Computed values

NbHfSb in #62 was studied in r2SCAN, where its formation energy from the elements equals -0.5 eV per atom. Within r2SCAN, SbSeI in #12 is found to have a formation energy from the elements of -0.3 eV per atom. As measured, SbSeI (Pnma) has a formation enthalpy of -22.3 kcal/mol (vapour pressure measurement). BaLaAgCl6 in P3 was studied in r2SCAN+rVV10, where its formation energy from the elements equals -2.4 eV per atom. Within r2SCAN+rVV10, PbCsSb in #36 is found to have a formation energy from the elements of -0.5 eV per atom. Within r2SCAN, BiYRa<sub>2</sub>O<sub>6</sub> in #225 is found to have a formation energy from the elements of -2.6 eV per atom. MgLa<sub>4</sub> in #87 was studied in r2SCAN, where its formation energy from the elements equals 0.0 eV per atom. rock-salt ScSb in Fm-3m was studied in r2SCAN, where its formation energy from the elements equals -1.1 eV per atom. Measurements on it find a formation enthalpy of -224 kJ/mol (298 K, direct synthesis calorimetry). Within r2SCAN, ZnAgYAsP in #156 is found to have a formation energy from the elements of -0.8 eV per atom. Sr2Ca3Ge3 in Fmmm was studied in r2SCAN, where its formation energy from the elements equals -0.7 eV per atom. In10Pb3Te3 in I4/mmm was studied in r2SCAN+rVV10, where its formation energy from the elements equals -0.1 eV per atom. Within HSE06+D3, CuSbSe<sub>2</sub> in #62 is found to have a formation energy from the elements of -0.2 eV per atom. Experimentally, it has a formation enthalpy of -98.4 kJ/mol (at 298 K, by electromotive force measurements). Within r2SCAN, RhMg<sub>2</sub> in #139 is found to have a formation energy from the elements of -0.4 eV per atom. Within r2SCAN+rVV10, Tl3IBr2 in Cmcm is found to have a formation energy from the elements of -0.9 eV per atom. YNiGe2 in Immm was studied in r2SCAN, where its formation energy from the elements equals -0.7 eV per atom. Al<sub>2</sub>IrRh in #225 was studied in r2SCAN, where its formation energy from the elements equals -1.1 eV per atom. Within r2SCAN, InSrLi<sub>7</sub> in #38 is found to have a formation energy from the elements of -0.1 eV per atom. Within r2SCAN+rVV10, vacancy-ordered double perovskite PtRb<sub>2</sub>I<sub>6</sub> is found to have a formation energy from the elements of -0.9 eV per atom. Within r2SCAN, ZrMg<sub>2</sub>Li in #123 is found to have a formation energy from the elements of 0.0 eV per atom. Within r2SCAN, LiMgPO4 in Pnma is found to have a formation energy from the elements of -2.8 eV per atom. Lu<sub>2</sub>CBi in #194 was studied in r2SCAN+rVV10, where its formation energy from the elements equals -0.8 eV per atom. NbBaS<sub>3</sub> in #194 was studied in r2SCAN+rVV10, where its formation energy from the elements equals -1.8 eV per atom. Within r2SCAN+rVV10, SnTiO<sub>4</sub> in #12 is found to have a formation energy from the elements of -2.6 eV per atom. Within r2SCAN, PdNa<sub>16</sub>O<sub>7</sub> in #225 is found to have a formation energy from the elements of -1.1 eV per atom. Within LDA, InSc<sub>3</sub>O in #221 is found to have a formation energy from the elements of -1.7 eV per atom. Within r2SCAN, HgCuPd<sub>2</sub> in #139 is found to have a formation energy from the elements of -0.2 eV per atom. Within PBE, Bi<sub>3</sub>Mg<sub>4</sub>Cs in #123 is found to have a formation energy from the elements of -0.4 eV per atom. CuLaCs<sub>2</sub>Br<sub>6</sub> in #225 was studied in r2SCAN, where its formation energy from the elements equals -1.8 eV per atom. Within r2SCAN+rVV10, RePbO<sub>4</sub>Cl in #8 is found to have a formation energy from the elements of -1.7 eV per atom. Within PBE, NaLiYbIn4 in P-6m2 is found to have a formation energy from the elements of -0.2 eV per atom. In<sub>2</sub>Ca in #194 was studied in r2SCAN+rVV10, where its formation energy from the elements equals -0.6 eV per atom. NaCuHfSe3 in Cmcm was studied in r2SCAN+rVV10, where its formation energy from the elements equals -1.2 eV per atom. Within r2SCAN+rVV10, Cd<sub>4</sub>CsAsS<sub>3</sub> in #156 is found to have a formation energy from the elements of -0.7 eV per atom.